## Sn2WSiO8 (space group R3m), at 2 GPa
PET-MAD-S 1.6 (machine-learned potential) results
V/N: 25.4 Å^3/atom

## VNbCN (space group P3m1), +3% biaxial strain in the (11-20) plane, other dimensions held
GGA-PBEsol results
near-Fermi-level density of states (DOS, window half-width ≈ 0.2 eV): 0.539 states/eV per atom
Fermi velocity averaged over the Fermi surface: 3.300 10⁵ m/s

## zinc-blende SiGe (space group F-43m), at 3 GPa
GW (G0W0 from PBEsol) results
calculated electronic band gap: 0.92 eV
measured: Si0.5Ge0.5 (alloy, amorphous): optical gap = 1.45 eV (film, hydrogenated a-Si,Ge:H, about 50 at.% Ge, glow discharge, Tauc plot)

## potassium tantalum oxide (K3TaO8) (space group I-42m), +1.5% biaxial strain in the (001) plane, other dimensions held
r²SCAN+D3(BJ)-ATM results
remark: without LO-TO splitting
highest Γ-point phonon frequency: 902 cm-1
measured: unstrained K3TaO8 (I-42m): highest zone-centre phonon = 833 cm⁻¹ (powder, room-temperature Raman)

## PbSiBi2 (space group P3m1)
GGA-PBE results
near-Fermi-level density of states (DOS, window half-width ≈ 0.2 eV): 0.571 states/eV per atom

## lead strontium zirconium oxide (PbSrZr2O6) (space group P4/mmm), on the lattice of PbSrTi2O6
r²SCAN results
remark: doubtful
average electron effective mass: 0.84 m0

## Sn2SbI (space group P3m1)
GGA-PBEsol results
remark: doubtful
elastic stiffness c11: 31.52 GPa
elastic stiffness c12: 21.71 GPa
elastic stiffness c13: 11.33 GPa
elastic stiffness c33: 20.94 GPa
elastic stiffness c44: -3.75 GPa

## FeCo3Ni (space group Cm)
GGA-PBEsol results
minimum distance from Co to its nearest neighbors: 2.438 Å
distance from cobalt to the furthest atom in its first coordination sphere: 2.485 Å

## TiSSe (space group P3m1)
r²SCAN+rVV10 results
density of states at the Fermi energy: 0.124 states/eV per atom

## Ti-V-Pt-Al compound Ti2VPtAl4 (space group Pmmm), at 4 GPa
SevenNet-l3i5 (machine-learned potential) results
V/N: 14.6 Å^3/atom

## cesium rubidium bromide (Cs5RbBr6) (space group P2/m), -0.8% uniaxial strain along [100]
PW91 results
calculated electronic band gap: 4.37 eV

## CTiO4 (space group F-43m)
GGA-PBEsol results
calculated lowest direct band-gap energy E_dir: 3.820 eV